DFT results

Task: estimate the DFT (r2SCAN) result for a nanosheet of molybdite (MoO3) (layer count 2).
Answer: calculated direct band gap 2.898 eV
When MoO3 (orthorhombic alpha-MoO3, Pnma) is measured, the smallest direct gap is 3.2 eV (nanostructure, diffuse reflectance spectroscopy).